Calculated properties

Crystal	Symmetry	Case	measured	Method	Computed band gap E_g [eV]
ZnHgSe2	Cm	-	-	HSEsol	0.8
Rb2LiScF6	Fm-3m	-	-	GW (G₀W₀@HSE06)	11.9
MgIn2SnAs4	I-42m	+0.5% biaxial strain in the (001) plane	-	evGW0@r²SCAN	0.9
CsRbAl2S4	C2	-	-	PBE0	5.1
r-boron nitride	R3m	biaxial ε_∥ = -0.75%, (0001) plane	unstrained BN (3-layer polytype, R3m): optical gap = 5.95 eV (8 K, micro-photoluminescence)	DD-RSH-CAM	6.5
Cd2HgZnTeSe2S	Pm	-	-	LDA	0.0
Hf2Zr2N3	I4/mmm	constrained to the Hf2Nb2N3 lattice	-	r²SCAN	0.0
In4Al2NSb5	Pm	-	-	r²SCAN+D4	0.0
Ga3PSb2	P3m1	at 1 gigapascals	-	PBEsol	0.0
K2BaW2O8	R-3m	-	-	evGW@r²SCAN	7.6
MoW3	Immm	-	-	optB88-vdW	0.0
Sc3Ru2Pt	Cmmm	-	-	rev-vdW-DF2	0.0